DFT results

According to DFT (PBE), TbCoH3 in Pm-3m has a bulk modulus of 127 GPa. According to DFT (r2SCAN), Br4 Cl2 Li2 Zr1 in Fddd has a volume of 26.7 Å³/atom. At the DFT (PBEsol) level, RaBa3Nb2O9 in P321 shows a volume of 16.7 Å³/atom. At the r2SCAN+U level, NiMnWO6 in P42nm shows a largest atomic moment of 2.59 μB, a magnetisation of 0.00 T and a lead of parallel spins over the best other order of -20.4 meV per magnetic atom. According to DFT (r2SCAN), Na1 S2 Sb1 in C2/m has a formation energy of -0.78 eV/atom. At the r2SCAN+rVV10 level, Ag1 Cl6 Fe1 Rb2 in C2/m shows a density of 3.57 g/cm³, an energy above competing phases of -25 meV/atom and a cohesive energy of 3.35 eV/atom. According to r2SCAN+rVV10, PtIrSbTe2 in Pna21 has a density of 11.23 g/cm³, an energy above competing phases of 123 meV/atom, a cohesive energy of 4.62 eV/atom and a states at Fermi level of 0.23 per eV per atom. According to DFT (PBE), O4 Ti3 in P2_1/m has a shear modulus of 143 GPa and a Young's modulus of 360 GPa. According to r2SCAN+U+rVV10, Mn1 Nb1 O6 Pb2 in P1 has a magnetic moment of 0.00 μB/atom. According to DFT (r2SCAN), K2 O3 Pb1 in C2/m has a density of 5.66 g/cm³, an energy above competing phases of -69 meV/atom and a cohesive energy of 3.57 eV/atom. According to DFT (r2SCAN), Co1 Cs1 O2 in Cc has a volume of 17.9 Å³/atom. At the DFT (r2SCAN) level, Cu1 Nd2 Rb1 S4 in Cmcm shows a density of 4.64 g/cm³ and an energy above competing phases of -23 meV/atom. At the DFT (r2SCAN) level, H6 Mn1 Os1 Rb2 in P-3m1 shows a magnetisation μ0M in r2SCAN of 0.00 T. According to DFT (PBE), Cr1 Ge1 O6 W1 in P4_2nm has a density of 7.16 g/cm³, an energy above competing phases of 62 meV/atom and a cohesive energy of 5.74 eV/atom. At the DFT (r2SCAN) level, Cu1 F6 Pb2 in Cmcm shows a volume of 14.5 Å³/atom. According to DFT (r2SCAN), La4Pd5Bi4 in P-43m has a volume of 26.1 Å³/atom. At the DFT (r2SCAN) level, ordered YAs0.25P0.75 in R-3m shows a density of 4.65 g/cm³, an energy above competing phases of 3 meV/atom, a cohesive energy of 5.54 eV/atom and a states at Fermi level of 0.08 per eV per atom. At the DFT (r2SCAN) level, As1 Hf1 O7 V1 in R3 shows a formation energy of -2.49 eV/atom. At the DD-r2SCANH with spin-orbit coupling level, cubic perovskite CsCdF3 shows an excess of the least direct gap over the band gap by DD-r2SCANH of 1.18 eV. At the r2SCAN+U fit to orders, Monte Carlo level, Cl3 Co1 Tl1 in R-3c (transition: Néel) shows a Néel temperature by the fit to orders of 191 K. In experiments on Cl3 Co1 Tl1 (Pbca), the Néel temperature is 29.5 K (from magnetisation measurements). At the r2SCAN+rVV10 level, Cu3 K1 Te2 in C2/m shows a density of 5.90 g/cm³, an energy above competing phases of 25 meV/atom and a cohesive energy of 3.44 eV/atom. At the DFT (r2SCAN) level, Hf1 N1 V2 in P4/nmm shows a volume of 13.0 Å³/atom. According to r2SCAN+U, Co1 Li1 O4 P1 in Imma has a magnetic moment of 0.00 μB/atom. Experiment gives Co1 Li1 O4 P1 (olivine, orthorhombic, Pnma) a saturation moment per atom of 0.5143 μB (along b, pulsed-field magnetization). At the r2SCAN+rVV10 level, AgAsCl in P-3m1 shows a formation energy of -0.35 eV/atom.